Computed values

Task: estimate the MACE-MPA-0 (machine-learned potential) result for TiAu2 [I4/mmm] (-0.8% biaxial strain in the (001) plane) (remark: without LO-TO splitting).
Answer: highest-frequency Γ mode without LO–TO splitting 203 1/cm

Q: What does DFT-PBEsol give for orthorhombic Be2ZnF6 [C222] (+2.4% (001) biaxial strain, out-of-plane dimension fixed)?
A: The calculated band-gap energy is 5.94 eV.

Task: estimate the DFT-PBE result for monoclinic Ta7Mn6Si8 [P2/m].
Answer: ΔEf -0.29 eV/atom

Q: What does GW (G0W0 from PBE) give for zinc-blende GeC [F-43m]?
A: The calculated band-gap energy is 2.31 eV.

Q: What does MACE-MPA-0 (machine-learned potential) give for rhombohedral TaAl [R-3m]?
A: The average volume per atom is 17.2 A^3/atom.

Task: estimate the EAM (force field) result for orthorhombic W2Mo [Fmmm] (uniaxial strain ε = +0.75% along [010]).
Answer: average volume per atom 15.9 A^3/atom

Q: What does PET-OMAD-S (machine-learned potential) give for orthorhombic FeSeS [Pmn21]?
A: The average volume per atom is 14.4 A^3/atom.

Q: What does DFT-PBE give for cubic Ag2Se [Fm-3m] (under biaxial strain of +1.2% in the (001) plane) (remark: without LO-TO splitting)?
A: The highest-frequency Γ mode without LO–TO splitting is 74 1/cm.

Task: estimate the DFT (LDA) result for Pb3Sb [Pm].
Answer: average volume per atom 29.5 A^3/atom

Q: What does rSCAN give for hexagonal ordered Ta0.5Nb0.5N [P-6m2] (cell parameters taken from TaNbC2) (remark: doubtful)?
A: The electronic density of states near the Fermi level (within about 0.2 eV) is 0.054 states/eV per atom.

Q: What does DFT-PBE give for Ni2AgSn [Fm-3m] (on the lattice of Ni2MnSn)?
A: The magnetic moment is 0.00 μ_B/atom.

Q: What does DFT-PBE give for trigonal ordered Cd0.75Zn0.25Se [P3m1]?
A: The lowest optical phonon frequency at Γ (imaginary shown as negative) is 26.50 1/cm.

Task: estimate the GW (G0W0 from PBE) result for InP.
Answer: calculated band-gap energy 1.28 eV
In experiments on InP (F-43m), the band gap is 1.29 eV (zinc-blende).

Q: What does DFT-PBE give for a two-dimensional (2D) nanosheet of ordered Sn0.5Si0.5F4?
A: The average nearest-neighbor distance is 1.768 angstrom, the thickness excluding van der Waals radii is 3.782 angstrom, the unit-cell edge length a is 5.496 angstrom and the average Si-site bond length (6 nearest neighbors) is 1.732 angstrom.

Task: estimate the PBE+SOC result for Ge (remark: without LO-TO splitting).
Answer: highest-frequency Γ mode without LO–TO splitting 263 1/cm
Measurements on it find a highest zone-centre phonon of 300 cm⁻¹ (at room temperature, by Raman spectroscopy, on intrinsic Ge).

Q: What does SevenNet-0 (machine-learned potential) give for β-pyrochlore CsW2O6 (under biaxial strain of +1% in the (001) plane)?
A: The E(ε) − E(0) is 1.880 meV per atom and the half-trace of the in-plane stress tensor (compression negative) is 1.846 GPa.

Task: estimate the DFT-HSE06 result for Si2N2O [Cmc21] (-3% biaxial strain in the (010) plane).
Answer: calculated Eg^dir 7.107 eV

Task: estimate the DFT-PBEsol result for trigonal MgPbN2 [P3m1] (external pressure of 12 GPa).
Answer: unit-cell edge length a 3.417 angstrom, cell parameter along the c axis 5.506 angstrom, density 7.740 g/cm3, average nearest-neighbor distance 2.044 angstrom and average Pb-site bond length (4 nearest neighbors) 2.144 angstrom

Task: estimate the MACE-MPA-0 (machine-learned potential) result for PbSn4SeTe4 [I4/mmm] (-1% biaxial strain in the (001) plane).
Answer: E(ε) − E(0) 2.117 meV per atom and half-trace of the in-plane stress tensor (compression negative) -1.086 GPa

Q: What does PBE+D3(BJ) give for orthorhombic SiS2 [Ibam] (-2.25% uniaxial strain along [010])?
A: The effective mass of electrons is 0.90 m_0.

Q: What does WC give for Ni2InSb [P21] (at 12 GPa)?
A: The electronic density of states near the Fermi level (within about 0.2 eV) is 0.407 states/eV per atom.

Task: estimate the GLLB-SC result for trigonal CaCd2P2 [P-3m1] (+2% (0001) biaxial strain, out-of-plane dimension fixed).
Answer: effective mass of electrons 0.22 m_0

Task: estimate the DFT (LDA) result for PrFe2GaSb [I4mm] (remark: doubtful).
Answer: unit-cell edge length a 4.147 angstrom, cell parameter along the c axis 10.24 angstrom, density 8.373 g/cm3 and average nearest-neighbor distance 2.510 angstrom

Task: estimate the DFT-PBE result for cubic ordered RuGe0.5Si0.5 [Fm-3m].
Answer: average volume per atom 13.3 A^3/atom

Task: estimate the DFT-PBE result for Sn2SSe [R-3m].
Answer: average volume per atom 26.4 A^3/atom

Task: estimate the DFT (LDA) result for Rb5SeCl3 [P-62m] (on the lattice of K5SeCl3).
Answer: average nearest-neighbor distance 2.991 angstrom and first-shell ⟨d⟩ at the Rb site 3.063 angstrom

Task: estimate the WC result for delta′-Ti2N [I41/amd] (-0.8% biaxial strain in the (001) plane).
Answer: electronic density of states near the Fermi level (within about 0.2 eV) 0.401 states/eV per atom

Q: What does DFT (LDA) give for monoclinic InAlO3 [C2/m]?
A: The average In-site bond length (4 nearest neighbors) is 2.081 angstrom.

Task: estimate the DFT-PBEsol result for orthorhombic ordered CdSnS0.5Te1.5 [Pmmm].
Answer: density 6.765 g/cm3, average nearest-neighbor distance 2.922 angstrom, unit-cell edge length a 4.197 angstrom, cell parameter along the b axis 6.085 angstrom, cell parameter along the c axis 8.430 angstrom and average Cd-site bond length (6 nearest neighbors) 2.997 angstrom

Q: What does MACE-MPA-0 (machine-learned potential) give for tetragonal Ga2AlP2As [I-4m2]?
A: The ΔEf is -0.47 eV/atom.

Q: What does DFT-r2SCAN give for orthorhombic ordered TaAs0.5P0.5 [Imm2] (remark: doubtful: the average over energy may be far from the value at the Fermi level itself, and can even change the other way)?
A: The electronic density of states near the Fermi level (within about 0.2 eV) is 0.122 states/eV per atom.

Task: estimate the DFT-r2SCAN result for MgAlPO5 [P21/c] (+3.38% shear strain between [010] and [001]).
Answer: E(ε) − E(0) 2.155 meV per atom and σ_shear 1.645 GPa